DFT results

According to LAK, NbW2AlC2 (P6_3/mmc, hexagonal) (remark: doubtful: it includes the strain energy of another functional's geometry) has a formation energy of -0.16 eV/atom.
According to LDA, UIrSn2 (Immm, orthorhombic) has a formation energy of -0.06 eV/atom.
According to HSE06, YZrNO2 (I2_12_12_1, orthorhombic) (at 4 GPa) has an a-axis lattice constant of 5.614 Å, a cell length b of 5.732 Å, a unit-cell edge length c of 8.043 Å, a density of 5.803 g/cm³, a ⟨dNN⟩ of 2.129 Å and a shortest N–neighbor distance in the first coordination shell of 2.047 Å.
According to r2SCAN, Pb3ZrTi2O9 (Pm, monoclinic) has a cell volume per atom of 13.4 Å^3/atom.
At the rev-vdW-DF2 level, Hg2Sn2TeSSe2 (Cm, monoclinic) shows a d_avg (Hg site to first-shell neighbours) of 2.886 Å.
According to HSE06, MgAl10O16 (R3m, rhombohedral) (+1.6% uniaxial strain along [1-100]) has a mean ε_trans of -0.394 %.
According to PBEsol, Hf2CoAl4 (Cm) has a formation energy of -0.28 eV/atom.
At the optB88-vdW level, D022 VAl3 (+3.6% shear strain between [100] and [001]) shows a power reflection coefficient at 589 nm of 55.16 %, a n(589 nm) of 5.245, a k at 589 nm of 2.791, a n(193 nm) of 0.836 and a k at 193 nm of 3.117.
According to GFN1-xTB (tight binding), In5NAs4 (I4/mmm, tetragonal) (remark: without LO-TO splitting) has a top zone-centre optical mode of 437 cm^-1.
At the PET-OMAD-S (machine-learned potential) level, Cs2TeCl4Br2 (I4/mmm, tetragonal) (remark: without LO-TO splitting) shows a top zone-centre optical mode of 264 cm^-1.
According to r2SCAN, MoCo5 (Cmmm) has a cell volume per atom of 11.3 Å^3/atom.
At the HSE06 level, TiFeGa (I4mm, tetragonal) (on the lattice of VFeGa) shows a Debye temperature derived from elastic moduli of 513.1 K.
At the PET-OMat-S (machine-learned potential) level, PdPt4Ni3 (I4/mmm) shows an incompressibility of 208 GPa.
According to r²SCAN+D3(BJ), 1T-NbSe2 (P-3m1) (+1.2% uniaxial strain along [11-20]) has a cell volume per atom of 22.0 Å^3/atom. In the lab, unstrained NbSe2 (P-6m2) shows a volume of 22.24 Å³/atom (diffraction).
According to r2SCAN, YPd5Al2 (I4/mmm, tetragonal) (at 20 GPa) has a calculated bandgap energy of 0.00 eV.
At the PBEsol+D3(BJ) level, orthorhombic HgO (-0.75% uniaxial strain along [100]) (remark: doubtful: it relaxed to a cell whose proportions differ from the given one's by over 8%) shows a reciprocal of the direction-averaged inverse hole effective mass of 0.645 m₀, a total energy per atom referenced to zero strain of 0.128 meV atom⁻¹ and an axial stress under uniaxial loading (tensile positive) of -0.411 GPa.
At the PBEsol level, InAl5As5Sb (Cm) shows a cell volume per atom of 24.7 Å^3/atom.
According to optB88-vdW, Al4BAs5 (I-4m2, tetragonal) (on the lattice of Al4BP5) has a calculated minimum direct energy gap of 0.944 eV.
At the WC level, Co3AgAl4 (Im-3m) shows a calculated bandgap energy of 0.00 eV.
At the r2SCAN level, Mg4RhPd2Ag (R-3m, rhombohedral) (+1% biaxial strain in the (0001) plane) shows a cell volume per atom of 16.1 Å^3/atom.
According to HSE06, Fe2S3N (Pm, monoclinic) (remark: doubtful) has a calculated bandgap energy of 0.54 eV.
At the mBEEF level, C10H10I4N2Pt (C2/m, monoclinic) (remark: doubtful) shows a reciprocal of the direction-averaged inverse hole effective mass of 1.650 m₀.
At the HSE06 level, CaBi2GeO6 (R3, rhombohedral) shows a calculated bandgap energy of 4.21 eV.
According to r2SCAN, Hf2FeN (P63/mmc) has a cell volume per atom of 14.5 Å^3/atom.